Computed values

MgZr2Pd3 [P4/mmm] was studied in PET-OMat-S (machine-learned potential), where its formation energy from the elements equals -0.66 eV/atom.
Within rVV10, Ti7Ge [Pm-3] is found to have a DOS within ~0.2 eV of E_F of 1.715 states/eV per atom.
Ba3V2O8 [R-3m] (at 12 GPa) was studied in MACE-MPA-0 (machine-learned potential), where its volume per atom equals 14.6 A^3/atom. Experimentally, Ba3V2O8 (R-3m) at ambient pressure has a volume of 15.88 Å³/atom (diffraction).
Cs2CaCd2S4 [C2/m] (+2.4% [100] uniaxial strain, lateral dimensions fixed) was studied in r2SCAN meta-GGA, where its E_strained − E_unstrained equals 2.362 meV/atom and its uniaxial normal stress (compression negative) equals 1.044 GPa.
Within r²SCAN+D3(BJ), indium monoselenide (InSe) [C2/m] (+0.75% biaxial strain parallel to (100)) (remark: doubtful: it relaxed to a cell whose proportions differ from the given one's by over 8%) is found to have a volume per atom of 27.2 A^3/atom.
Ca2IrZnC [P4/mmm] was studied in r2SCAN meta-GGA, where its density equals 5.849 g/cc, its average nearest-neighbour interatomic distance equals 2.422 Å, its a-axis length equals 5.088 Å, its unit cell dimension c equals 3.835 Å and its average Zn-site bond length (22 nearest neighbors) equals 3.644 Å.
BaPbHgO2Br2 [Cm] was studied in DFT (PBEsol), where its formation energy from the elements equals -1.53 eV/atom.
Within rVV10, At2Cl [C2] is found to have a volume per atom of 39.7 A^3/atom.
Within DFT (PBEsol), SrLaPSe [R3m] (+1.6% biaxial (0001) strain at constant perpendicular cell length) (remark: without LO-TO splitting) is found to have an ω_max(Γ) of 230 1/cm.
Within r2SCAN meta-GGA, Cd3Hg2S4Te [Imm2] (at 2 GPa) (remark: without LO-TO splitting) is found to have an ω_max(Γ) of 282 1/cm.
Within DFT (PBEsol), TaAu3 [P-6m2] is found to have a volume per atom of 17.2 A^3/atom.
GeSi6C [R3m] (+0.8% [1-100] uniaxial strain) was studied in DFT (PBEsol), where its lowest Γ-point phonon frequency excluding acoustic modes (imaginary reported as negative) equals 82.61 1/cm.